When cubic magnesium dimolybdate (space group Pa-3) is calculated with r2SCAN, the volume is 17.8 Å3/atom. As measured, MgMo2O7 (P21/c) has a volume of 15.68 Å³/atom (diffraction).
When Pb4AsP3 (space group R-3) is calculated with Boltzmann equation in r2SCAN+rVV10, the off-diagonal share of the lattice thermal conductivity at room temperature from r2SCAN Boltzmann transport is 2.35 %, the highest-to-lowest directional ratio of lattice thermal conductivity κl at room temperature obtained by solving the BTE with r2SCAN force constants is 1.20, the lowest directional κL at room temperature (r2SCAN, phonon BTE) is 1.53 W/m-K, the r2SCAN Boltzmann-equation mean phonon linewidth relative to frequency at room temperature is 1.16 % and the average lattice thermal conductivity at room temperature from the Boltzmann transport equation with r2SCAN is 1.74 W/m-K.
When the (10-2) surface of MgAl4Te7 (space group P21) is calculated with r2SCAN, the surface energy σ is 0.23 J/m^2.
When ZnBeS2 (space group P-4m2) (temperature: 300, grain: 20) is calculated with r2SCAN, the LTC in the direction of easiest heat flow at room temperature from the phonon Boltzmann equation at the r2SCAN level is 25.10 W/m-K, the isotopically pure average lattice thermal conductivity at room temperature (r2SCAN, BTE) is 23.33 W/m-K, the four-phonon (4ph) share of scattering among the phonons responsible for heat transport at room temperature from the Peierls–Boltzmann equation in r2SCAN is 7.2 %, the phonon mean free path at 50% cumulative lattice thermal conductivity at room temperature (BTE, r2SCAN) is 236.4 nm, the κL along a at room temperature (BTE, r2SCAN) is 25.10 W/m-K and the BTE-calculated b-direction phonon thermal conductivity κph at room temperature in r2SCAN is 25.10 W/m-K.
When triclinic stannous tungstate (space group P-1) is calculated with r2SCAN+rVV10, the magnetization M is 0.00 μB per atom.
When monoclinic Ga₃N₂O₂F₁₁ (space group C2/c) is calculated with r2SCAN+rVV10, the shear modulus G is 28 GPa and the Young's modulus is 67 GPa.
When RbLuF4 (space group P21/m) is calculated with r2SCAN, the volume is 16.7 Å3/atom.
We ran r2SCAN on monoclinic Sn₂HfPb₄TeO₁₃ (space group P2₁) and found that its volume is 14.5 Å3/atom.
We ran r2SCAN on the (0001) face of hexagonal potassium iridium oxide (KIrO₂) (space group P6₃/mmc) (remark: may be polar) and found that its surface energy σ is 1.77 J/m^2.
We ran r2SCAN on the (2 0 1) orthorhombic ordered Cu₂Se₂.₅S₀.₅ surface (space group Pmmn) and found that its surface energy σ is 0.32 J/m^2.
We ran r2SCAN+rVV10 on tetragonal tantalum cobalt indium antimonide (Ta₂Co₂InSb) (space group P-4m2) (temperature: 300) and found that its LTC in the direction of easiest heat flow at room temperature from the phonon Boltzmann equation at the r2SCAN level is 20.13 W/m-K, its isotopically pure average lattice thermal conductivity at room temperature (r2SCAN, BTE) is 19.78 W/m-K, its four-phonon (4ph) share of scattering among the phonons responsible for heat transport at room temperature from the Peierls–Boltzmann equation in r2SCAN is 3.2 %, its phonon mean free path at 50% cumulative lattice thermal conductivity at room temperature (BTE, r2SCAN) is 51.7 nm, its κL along a at room temperature (BTE, r2SCAN) is 20.13 W/m-K and its BTE-calculated b-direction phonon thermal conductivity κph at room temperature in r2SCAN is 20.13 W/m-K.
When GeSi8As7 (space group P2/m) is calculated with r2SCAN, the volume is 25.8 Å3/atom.
When tetragonal zinc bismuth antimonide (Zn₂BiSb₃) (space group P4₁) (temperature: 900, bands: hse06, carriers: electrons, doping: 19) is calculated with strained cells' levels (r2SCAN, without spin-orbit coupling), the conduction-band deformation potential is 1.5 eV.
We ran HSE06 with spin-orbit coupling where it matters, over all directions on hexagonal GaSi₄As (space group P6₃mc) and found that its conduction-band effective mass is 0.33 m_0.
When tetragonal BeZn₂Se₂Br₂ (space group P-4m2) is calculated with a calculation of effective masses (r2SCAN on HSE06's structure, without spin-orbit coupling), the splitting between the top two valence bands at the VBM is 0.00 eV.
We ran HSE06 on tetragonal sodium lithium beryllium arsenide (NaLiBe₂As₂) (space group P4/nmm) and found that its theoretical band-gap energy is 1.76 eV.